formula & space group & case & method & remark & result & expt. \\
\hline
trigonal Ta$_{2}$Mo$_{3}$Ni$_{7}$P$_{11}$S$_{2}$ & #156 & - & r²SCAN & - & density 6.93 g/cm³; energy above competing phases 18 meV/atom; cohesive energy 5.01 eV/atom; states at Fermi level 0.34 per eV per atom & - \\
tetragonal FeCu & #129 & - & r²SCAN & - & formation energy 0.12 eV per atom & FeCu (alloy, Fm-3m): formation enthalpy = 25.99 kJ/mol (DSC heat of decomposition into Fe and Cu) \\
trigonal Al$_{4}$TaN$_{5}$ & #156 & - & r²SCAN & - & bulk modulus 231 GPa & - \\
rhombohedral HfNi$_{3}$Cu$_{2}$ & #160 & - & r²SCAN & - & shear modulus 87 GPa; Young's modulus 226 GPa & - \\
monoclinic Cu$_{6}$Al$_{7}$GeO$_{15}$(OH) & #6 & - & r²SCAN+U+rVV10 & - & formation energy -2.32 eV per atom & - \\
rhombohedral NaBa$_{3}$TaO$_{6}$ & #167 & - & r²SCAN & - & formation energy -2.99 eV per atom & - \\
tetragonal TaO(AsO$_{4}$) & #85 & - & HSE & - & calculated least direct gap 5.93 eV; density 6.31 g/cm³; energy above competing phases 41 meV/atom & - \\
trigonal KYZn$_{4}$P$_{4}$ & #164 & - & r²SCAN+rVV10 & - & volume 20.0 Å³ per atom & - \\
orthorhombic Ra$_{2}$OsO$_{6}$ & #58 & - & r²SCAN & - & density 8.87 g/cm³; energy above competing phases 8 meV/atom; cohesive energy 5.17 eV/atom & - \\
tetragonal NiPd$_{3}$Au$_{2}$Al$_{3}$ & #107 & - & r²SCAN & - & shear modulus 46 GPa; Young's modulus 127 GPa & - \\
InTaF6 & R-3m & - & r²SCAN & - & formation energy -3.13 eV per atom & - \\
rhombohedral Zr$_{2}$Be$_{15}$Al$_{2}$ & #166 & elements: metals & r²SCAN & - & energy of the cheapest swap of two unlike atoms -0.13 eV & - \\
tetragonal Sc$_{3}$SeS & #129 & - & r²SCAN+D4 & - & formation energy -1.54 eV per atom & - \\
hexagonal Mg$_{2}$Co$_{3}$Ge & #194 & - & r²SCAN & - & net magnetic moment 0.00 μB per atom & - \\
orthorhombic Y$_{2}$(CO$_{3}$)$_{3}$ & #38 & interstitial helium atom & r²SCAN & - & change of the cell's net moment with one He atom added 0.00 μB & - \\
ThU3C4 & Cmmm & - & r²SCAN & the magnetic order is undecided & net magnetic moment 0.02 μB per atom & - \\
monoclinic KC$_{2}$HO$_{2}$N$_{10}$·H$_{2}$O & #14 & - & r²SCAN & - & density 1.87 g/cm³; energy above competing phases 468 meV/atom; cohesive energy 4.29 eV/atom & - \\
Hf2Co3Be & R-3m & - & r²SCAN & - & density 11.34 g/cm³; energy above competing phases 126 meV/atom; cohesive energy 5.38 eV/atom; states at Fermi level 0.69 per eV per atom & - \\
CaLaNiTaO6 & Pc & - & r²SCAN+U & without LO-TO splitting & highest zone-center phonon frequency 780 cm⁻¹ & - \\
cubic Zn$_{7}$Be$_{24}$SiTe$_{32}$ & #215 & - & r²SCANh & - & calculated band gap with spin-orbit coupling 1.32 eV; density 5.13 g/cm³; energy above competing phases 57 meV/atom & - \\
rhombohedral Ti$_{6}$In$_{2}$Al$_{2}$N$_{3}$ & #166 & - & r²SCAN & - & density 5.47 g/cm³; cohesive energy 5.33 eV/atom; states at Fermi level 0.381 per eV per atom & - \\
rhombohedral ordered Hf$_{0.75}$Ti$_{0.25}$C & #166 & - & r²SCAN & - & volume 11.9 Å³ per atom & - \\
rhombohedral CaSn$_{2}$Te$_{4}$ & #166 & (0001)-oriented surface & r²SCAN+rVV10 & - & work function 5.21 eV & - \\
cubic ZrOSe & #198 & - & DD-r²SCANH with spin-orbit coupling & - & excess of the least direct gap over the band gap by DD-r2SCANH 0.67 eV & - \\
rhombohedral Ni$_{5}$Pt$_{3}$ & #166 & - & r²SCAN & - & largest atomic moment 0.97 μB; magnetisation 0.57 T; size of the spin polarisation at Fermi level 48 %; lead of parallel spins over the best other order 80 meV per magnetic atom & - \\
monoclinic ordered W$_{0.5}$Mo$_{0.5}$O$_{3}$ & #14 & - & r²SCAN+rVV10 & - & shear modulus 49 GPa; Young's modulus 121 GPa & - \\
MgCu2-type ZrW$_{2}$ & - & (100)-oriented surface & r²SCAN & - & surface energy 3.26 J/m² & - \\
thortveitite-type Sc$_{2}$Si$_{2}$O$_{7}$ & - & - & HSE & - & calculated least direct gap 6.58 eV & - \\
2H-MoTe2 & P63/mmc & - & r²SCAN+rVV10 & - & shear modulus 19 GPa; Young's modulus 49 GPa & - \\
orthorhombic Co$_{5}$Pt$_{4}$ & #63 & - & r²SCAN & - & net magnetic moment 1.28 μB per atom & - \\
cubic LiCoC$_{4}$O$_{4}$ & #215 & - & r²SCAN+rVV10 & - & density 1.75 g/cm³; energy above competing phases 380 meV/atom; cohesive energy 5.72 eV/atom & - \\
monoclinic Ga$_{2}$AlP$_{3}$ & #9 & - & r²SCAN & - & shear modulus 55 GPa; Young's modulus 138 GPa & - \\